LiTl2Pu3O12 (space group No. 166) by hybrid DFT (HSE06) => theoretical band gap 2.32 eV
Li3Bi2NpSe6 (space group C2/m) by hybrid DFT (HSE06) => theoretical band gap 2.21 eV
K2Zn3S4 (space group No. 72) by hybrid DFT (HSE06) => theoretical band gap 3.77 eV; vs lab value: K2Zn3S4 (P2/c): band gap = 3.7 eV (powder, diffuse reflectance)
ordered NiGe0.5Si0.5 (space group No. 11) by hybrid DFT (HSE06) => theoretical band gap 0.00 eV
Li4OsTcO6 (space group No. 5) by hybrid DFT (HSE06) => theoretical band gap 1.90 eV
CuCdPu2O8 (space group Cmmm) by DFT (r2SCAN) => theoretical band gap 0.24 eV
C14H15N5S2 (space group No. 2) by hybrid DFT (HSE06) => theoretical band gap 2.96 eV
Ca2MgPt2Ga3 (space group Cm) by DFT (r2SCAN) => theoretical band gap 0.00 eV
La8Rh3IrAu4 (space group No. 166) by DFT (r2SCAN) => theoretical band gap 0.00 eV
KCu2Sc3Se6 (space group No. 12) by DFT (r2SCAN) => theoretical band gap 0.89 eV
KNaIn2Br4 (space group No. 10) by hybrid DFT (HSE06) => theoretical band gap 2.99 eV
IrPd3Ge2 (space group No. 72) by DFT (r2SCAN) => theoretical band gap 0.00 eV
BaPbHgO2Br2 (space group No. 8) by r2SCAN+rVV10 => theoretical band gap 3.11 eV
CaBeSi2O6 (space group No. 15) by hybrid DFT (HSE06) => theoretical band gap 6.83 eV
PrH2Cl (space group No. 166) by hybrid DFT (HSE06) (remark: 4f levels left out) => theoretical band gap 2.62 eV
C12H9ClFNO3 (space group P-1) by hybrid DFT (HSE06) => theoretical band gap 3.48 eV
Tc2H (space group P-3m1) by DFT (r2SCAN) => theoretical band gap 0.00 eV
V23C6 (space group No. 225) by DFT (r2SCAN) => theoretical band gap 0.00 eV
CoNi14In (space group Amm2) by hybrid DFT (HSE06) => theoretical band gap 0.00 eV
Rb3YbV2O8 (space group No. 164) by hybrid DFT (HSE06) => theoretical band gap 4.74 eV
PtAu2Zn (space group P4mm) by hybrid DFT (HSE06) => theoretical band gap 0.00 eV
Sr4InGa2 (space group R-3m) by DFT (r2SCAN) => theoretical band gap 0.00 eV
AgNO2 (space group No. 5) by hybrid DFT (HSE06) => theoretical band gap 2.75 eV
NaPr3Ge4O13 (space group No. 2) by hybrid DFT (HSE06) (remark: 4f levels left out) => theoretical band gap 5.27 eV